Computed values

Q: What does DFT (PBE) give for silver chromium diselenide (R3m)?
A: The net spin moment is 0.8 μB/atom.
As measured, AgCrSe2 (R3m) has a saturation moment per atom of 0.7 μB (hexagonal delafossite-type, polar R3m, single crystal, in a saturating field, pulsed-field magnetization).

Q: What does DFT (PBEsol) give for Ba2F2Mn2OSe2 (I4/mmm) (spins alternating (101) planes)?
A: The net spin moment is 0.0 μB/atom.

Q: What does rSCAN give for ReSe4Sn (P2/m)?
A: The net spin moment is 0.2 μB/atom.

Q: What does SCAN give for MnPtSb (P4/nmm)?
A: The net spin moment is 1.4 μB/atom.
Experiment gives MnPtSb (F-43m) a net moment of 1.37 μB/atom (at 2 K, by SQUID magnetometry, on a single crystal).